Computed values

tetragonal Li₃SbO₄ (lithium orthoantimonate) [I4/mmm] was studied in DFT-r2SCAN, where its net magnetization equals 0.00 μ_B/atom.

Within DFT-HSE06, scheelite-type sodium rhenate(VII) is found to have a volume per atom of 14.5 Å³/atom.

Within DFT-r2SCAN, trigonal CuCl (copper monochloride) [P3] (spin-unpolarized) is found to have a volume per atom of 26.6 Å³/atom. In the lab, CuCl (P63mc) shows a volume of 21.25 Å³/atom (diffraction).

Within r2SCAN+rVV10, orthorhombic I [Cmce] is found to have a net magnetization of 0.00 μ_B/atom.

Within DFT-r2SCAN, rhombohedral Lu₂AuO₂F₃ [R3̄m] is found to have a volume per atom of 14.7 Å³/atom.

Within DFT-r2SCAN, tetragonal UNi₄P₂ [P4₂/mnm] is found to have a volume per atom of 12.8 Å³/atom.

rhombohedral Y₂Co₃Ir [R3̄m] was studied in DFT-r2SCAN, where its net magnetization equals 0.00 μ_B/atom.

rhombohedral LiB (lithium monoboride) [R3̄m] was studied in DFT-r2SCAN, where its volume per atom equals 12.9 Å³/atom.

Within DFT-PBE, TaB [Pnma] is found to have a compression modulus of 288 GPa. In the lab, TaB (Cmcm) shows a bulk modulus of 302 GPa (compression measurement).

Within DFT-r2SCAN, trigonal Rb₂SnTeO₆ [P3̄1c] is found to have a computed bandgap of 3.18 eV.

Within r2SCAN+U, monoclinic Cr₃O₅ [C2/c] is found to have a max. atomic moment of 2.24 μB, a magnetization of 1.18 T, a Fermi-level spin polarization magnitude of 100 % and a FM stabilisation energy against the most favourable competing order of 15 meV per magnetic atom.

orthorhombic Ba₂LaCu₂AuO₇ [Pmmm] was studied in DFT-r2SCAN, where its mass density equals 7.54 g/cc, its decomposition energy ΔE_d (compound minus competing phases) equals 19 meV per atom, its E_coh per atom equals 4.97 eV per atom and its N(E_F) equals 0.12 per eV per atom.

orthorhombic PdInSn₂ [Cmce] was studied in DFT-r2SCAN, where its volume per atom equals 22.6 Å³/atom.

Within r2SCAN+rVV10, monoclinic BeCN₂ [Pc] is found to have a computed minimum direct band gap of 2.32 eV.

tetragonal Pb₂InI₅ [I4/mcm] was studied in r2SCAN+rVV10, where its net magnetization equals 0.00 μ_B/atom.

KInBr2 [Pnma] (gap: G0W0, wavelength: 589, thickness: 500) was studied in r2SCAN+rVV10 with independent particles and G0W0's gap, where absorption reaches 1 per μm (remark: by direct transitions alone, 0.06 eV above the indirect gap), where its photon energy at which the absorption coefficient reaches 1 μm⁻¹ equals 4.18 eV.

Within DFT-r2SCAN, KAl2F7 [P4/mbm] is found to have a ΔE_f of -3.73 eV per atom.

tetragonal Ta₂ReIr₅B [P4/nmm] was studied in DFT-r2SCAN, where its volume per atom equals 14.1 Å³/atom.

orthorhombic RbAuBi [Imma] was studied in r2SCAN+rVV10, where its ΔE_f equals -0.35 eV per atom.

Within DFT-r2SCAN, tetragonal Ba₂LaCuZrO₇ [I4mm] is found to have a net magnetization of 0.00 μ_B/atom.

LaYbO3 [Pnma] was studied in DFT-r2SCAN, where its computed minimum direct band gap equals 0.71 eV.

Within DFT-r2SCAN, gahnite (zinc aluminate) is found to have a mass density of 4.62 g/cc, a decomposition energy ΔE_d (compound minus competing phases) of -66 meV per atom and an E_coh per atom of 5.76 eV per atom. Experimentally, it has a density of 4.58 g/cm³ (spinel).

Within DFT-PBE, hexagonal Gd₂Pt₁₁ [P6/mmm] is found to have a volume per atom of 17.8 Å³/atom.

Within DFT-HSE06, Ra2CePaO6 [C2/m] is found to have a computed bandgap of 2.99 eV.